DFT results

Compound	Symmetry	Case	Functional	Remark	Result	measured
orthorhombic BaNiO₂	No. 63	-	PBEsol	doubtful	mean electron mass 1.53 electron masses	-
C38H52N2S2	P-1	-	HSE06+D3	-	theoretical band gap 2.6 eV	-
tetragonal Ni₁₂MgSi₃	No. 123	-	r2SCAN	-	density 7.874 g/cm³; mean distance to the nearest neighbour 2.430 Å; lattice constant a 3.500 Å; lattice constant c 13.99 Å; mean distance from the Mg site to its 12 nearest neighbours 2.539 Å	-
rutile vanadium dioxide	No. 136	up-up-down-down magnetic structure	PBEsol	-	largest spin moment on one atom 0.693 μB; energy relative to the parallel start 46.01 meV per V atom; density of states within about 0.4 eV of the Fermi level 0.725 states/eV per atom	-
H8N2ClF	F-43m	at 7.5 GPa	WC	-	theoretical smallest direct gap 6.319 eV	-
Li2MoTe4	I-42m	-	HSE06	-	theoretical band gap 0.6 eV	-
tetragonal YCuSi	No. 129	-	r2SCAN	-	lattice constant a 4.086 Å; lattice constant c 6.587 Å; density 5.451 g/cm³; mean distance to the nearest neighbour 2.638 Å; shortest distance from Si to its first shell of neighbours 2.499 Å; longest distance from Si to its first shell of neighbours 2.499 Å	-
trigonal HfZrTaS₆	No. 156	with the lattice vectors of HfZrTaSe₆	r²SCAN+D3(BJ)	-	density of states within about 0.2 eV of the Fermi level 0.304 states/eV per atom	-
orthorhombic Ag₂BiAsSe₄	No. 74	under an applied pressure of 2 GPa	r2SCAN	-	density of states within about 0.4 eV of the Fermi level 0.115 states/eV per atom	-
CuHf	Pm-3m	-	LDA	-	volume 16 Å³ per atom	-
V3Fe2Pt	P3m1	on the lattice of Mn3Fe2Pt	HISS	-	density of states within about 0.2 eV of the Fermi level 0.646 states/eV per atom	-
tetragonal CoNi₃Ge₂	No. 99	-	PBEsol	-	volume 12 Å³ per atom	-
monoclinic Zr₄Cu₄Si₃Ge	No. 6	-	r2SCAN	-	volume 16 Å³ per atom	-
rhombohedral Mg₂ScBiO₆	No. 146	-	mBJ	-	mean electron mass 0.89 electron masses	-
triclinic C₄H₆N₄O₃S₂	No. 2	biaxially strained by -1% in the (100) plane	r²SCAN+D3(BJ)	doubtful	hole mass (harmonic mean over directions) 5.950 m_e	-
monoclinic Cu₄ZnCdSn₂S₈	No. 5	-	PBEsol	-	volume 20 Å³ per atom	-
trigonal Fe₃Co₃Cu₄	No. 156	-	PBEsol	-	theoretical band gap 0.0 eV	-
LuAlH6	R-3m	-	LDA	-	theoretical band gap 1.6 eV	-
C10H18	P21/c	at 1 GPa	HSE06+D3	-	lattice constant a 5.055 Å; lattice constant b 10.09 Å; lattice constant c 8.975 Å; density 1.195 g/cm³; mean distance to the nearest neighbour 1.094 Å; shortest distance from H to its first shell of neighbours 1.090 Å	C10H18 (P21/c): a = 5.264 Å (100 K, synchrotron powder X-ray diffraction, on the paper's own axes)
orthorhombic ordered Ga₀.₂₅Sc₀.₇₅N	No. 44	-	r2SCAN	-	volume 13 Å³ per atom	-
tetragonal HfZrCN	No. 99	-	PET-OMat-S (machine-learned potential)	-	lowest optical phonon at the zone centre (negative if imaginary) 116.6 cm⁻¹	-
AgCrTe2	R-3m	-	r2SCAN	-	elastic constant C13 30.65 GPa; elastic constant C33 168.3 GPa; elastic constant C44 1.87 GPa; largest spin moment on one atom 3.259 μB; Poisson's ratio (Hill average) 0.386	-
trigonal VMo₃Se₆Te₂	No. 156	-	rev-vdW-DF2	-	theoretical band gap 0.0 eV	-
monoclinic Zr₄Fe₂Pt₂SbAs₃	No. 5	biaxially strained by -1.5% in the (100) plane	r2SCAN	-	hole mass (harmonic mean over directions) 1.271 m_e; energy relative to the unstrained cell 7.060 meV/atom; mean in-plane stress, positive in tension -4.077 GPa	-